First-principles data

Crystal; Symmetry; Theory; Calculated Eg^dir [eV]; measured
LiAgGa2Se4; I-4; DD-RSH-CAM; 2.779; Li0.5Ag0.5GaSe2 (alloy, I-42d): band gap 2.2 eV
InGa3P3As; R3m; DFT-HSE06; 1.118; -